We ran DFT-r2SCAN on Cd2Bi2S4IBr (Cm, no. 8) and found that its volume per atom is 26.5 A^3/atom.
We ran r2SCAN+D3(BJ) on BiSb3Se3Te3 (R3m, no. 160) and found that its volume per atom is 30.3 A^3/atom.
We ran DFT-PBE on TaSbS5 (I4mm) and found that its volume per atom is 34.9 A^3/atom.
We ran PET-OMAD-S (machine-learned potential) on GaYN2 (P3m1) and found that its volume per atom is 14.6 A^3/atom.
When perovskite KMgF3 (Pm-3m) (+3% uniaxial strain along [110]) is calculated with DFT-PBEsol, the volume per atom is 12.9 A^3/atom. In the lab, unstrained KMgF3 (Pm-3m) shows a volume of 12.70 Å³/atom (diffraction).
When B3 aluminium antimonide is calculated with DFT-PBE, the volume per atom is 30.4 A^3/atom. Experimentally, AlSb (F-43m) has a volume of 28.86 Å³/atom (diffraction).
We ran PET-OMAD-S (machine-learned potential) on InAlCO (P3m1, no. 156) and found that its volume per atom is 13.7 A^3/atom.
When Ca2PH (P-6m2, no. 187) (at 6 GPa) is calculated with DFT-PBEsol, the volume per atom is 23.0 A^3/atom.
We ran DFT-PBE on Tm6Ni2Sn (Immm, no. 71) and found that its volume per atom is 24.3 A^3/atom.
We ran MACE-MPA-0 (machine-learned potential) on Ta3W3N4 (P4mm, no. 99) (+1% uniaxial strain along [110]) and found that its volume per atom is 11.7 A^3/atom.
When rutile (titanium(IV) oxide) (+2% uniaxial strain along [001]) is calculated with DFT-PBEsol, the volume per atom is 10.4 A^3/atom. Measurements on unstrained TiO2 (P42/mnm) find a volume of 10.38 Å³/atom (diffraction).
We ran PET-OMAD-S (machine-learned potential) on TiWN2 (R-3m) (at 4 GPa) and found that its volume per atom is 9.5 A^3/atom.